Computed values

Pd(HF2)F4 (C2/c) by r²SCAN → volume 11.9 Å³ per atom
Ba2TiOF6 (#9), gap: own, wavelength: 589, thickness: 500 by r²SCAN → calculated Kane energy of the transition across the least direct gap 0.02 eV
Al2GeO5 (#141), (001) surface by r²SCAN (remark: may be polar) → surface energy 2.72 J/m²
Ti4Cd2O (titanium cadmium oxide) (#12) by r²SCAN → ratio of the second-greatest to the greatest of the three principal plasma energies 0.91, share of sunlight that a flat surface absorbs 45 %, transmittance of daylight through a film 200 nm thick 0.00 %, plasmonic quality −ε1/ε2 at 555 nm 0.02, reflectance at 555 nm 52 %, contrast of the reflectance between polarisations at 555 nm 4 points
thorium digermanide (#65) by r²SCAN → density 8.89 g/cm³, energy above competing phases -51 meV/atom, cohesive energy 5.23 eV/atom, states at Fermi level 0.32 per eV per atom [measured: ThGe2 (phase not stated): density 8.64 g/cm³ (theoretical)]
CaGa2SnAs4 (calcium gallium tin arsenide) (#121), (103) surface by r²SCAN+rVV10 → surface energy 0.61 J/m²
Ca2Pt7InP3 (I-4m2), (114) surface by r²SCAN → surface energy 1.17 J/m²
LiInSn2Se6 (lithium indium tin selenide) (#9), (11-1) surface by r²SCAN → surface energy 0.19 J/m²
ZnMoO4 (P-1) by an independent-particle absorption spectrum (r²SCAN, shifted to HSE06's gap) → calculated height of the onset of absorption above the band gap 0.07 eV, birefringence at 589 nm 0.021, refractive index at 589 nm 1.98
MgHg2Te3 (magnesium mercury telluride) (#9) by a fit to the RPA's screening (on r²SCAN's bands) → inverse range of the screening 1.10 Å⁻¹
La2ZnO4 (Pnma) by r²SCAN → formation energy -3.06 eV per atom
La4SnTe3 (lanthanum tin telluride) (#65), (201) surface by r²SCAN → work function 2.95 eV
gadolinium titanium tantalate (#149) by r²SCAN → bulk modulus 164 GPa
TlCrP2O7 (#14) by r²SCAN+U → volume 13.3 Å³ per atom [measured: volume 13.25 Å³/atom (diffraction)]
zirconium diselenide (#164), wavelength: 1550 by HSE06 with independent particles, at 1550 nm → refractive index at 1550 nm, if that lies below the direct gap, on HSE06's bands 3.40, birefringence at 1550 nm, if that lies below the direct gap, on HSE06's bands 0.406
CdAsP (I212121) by r²SCAN → formation energy -0.15 eV per atom